DFT results

formula & symmetry & case & measured & theory & remark & result \\
\hline
C$_7$H$_{11}$NO$_5$ & P$\bar{1}$ & - & volume 9.05 Å³/atom (295 K, diffraction) & SevenNet-l3i5+D3(BJ) (machine-learned potential) & - & volume per atom 8 Å³/atom \\
Mn2CoPb3 & Cmmm & on the lattice of Mn2CoSn3 & - & r2SCAN & - & magnetic moment 1.4 μ_B/atom \\
Zr4GaB & P4/mcc & - & - & LDA & - & volume per atom 17 Å³/atom \\
Ta$_4$RhSn & I422 & - & - & SOGGA11 & - & volume per atom 19 Å³/atom \\
AlIn$_2$N$_2$P & Imm2 & - & - & HSE06 & - & calculated E$_g$ (direct) 0.796 eV \\
Mn$_2$Ge & P6$_3$/mmc & (0001)-plane biaxial strain: +1.5% & - & PBEsol+DMFT & - & long-time d-shell moment in the paramagnet (maximum over sites) 2.759 μB; largest unscreened (instantaneous) d-shell local moment 3.108 μB \\
Ni$_2$Cu$_3$ & P$\bar{3}$m1 & - & - & PBEsol & - & formation energy per atom 0.3 eV per atom \\
Ti$_3$InO & Cmcm & - & - & LDA & doubtful: it includes the strain energy of another functional's geometry & formation energy per atom -1.4 eV per atom \\
PuZn2 & Fd-3m & - & volume 19.47 Å³/atom (diffraction) & PBEsol & - & volume per atom 18 Å³/atom \\
Hf2Ir5Mn & Amm2 & - & - & rSCAN & - & magnetic moment 0.5 μ_B/atom \\
CAl$_4$Cl$_6$O & R3m & - & - & r2SCAN+D3(BJ) & - & volume per atom 26 Å³/atom \\
Heusler MnCo$_2$Si & Fm$\bar{3}$m & - & volume 11.09 Å³/atom (diffraction) & r2SCAN & - & volume per atom 11 Å³/atom \\
ScMoN$_2$ & Pmm2 & - & - & RPA@r2SCAN & - & formation energy per atom -0.9 eV per atom \\
Ca$_2$Rh$_3$Pt & R$\bar{3}$m & pressure: 5 GPa & - & PBEsol+SOC & - & average DOS within approximately ±0.2 eV of the Fermi level 0.801 states/eV per atom \\
Ni$_2$Pd$_2$In$_5$Bi & P3m1 & - & - & SG4 & - & average DOS within approximately ±0.2 eV of the Fermi level 0.409 states/eV per atom \\
ReCo$_2$Ge & Fm$\bar{3}$m & using the MnCo$_2$Ge cell parameters & - & r2SCAN & - & mean distance to the closest neighbouring atom 2.462 Å; ⟨d$_{NN}$⟩ (Re site, 8-fold coordination) 2.462 Å \\